Crystal & Space group & System & Method & Volume per atom [Å3/atom] & expt. \\
\hline
AgInTe2 & I-42d & -0.5% biaxial strain in the (100) plane & DFT-PBEsol & 32.9 & unstrained AgInTe2 (I-42d): volume 33.02 Å³/atom (diffraction) \\
Hf4VCN4 & I4mm & - & MACE-MPA-0 (machine-learned potential) & 11.4 & - \\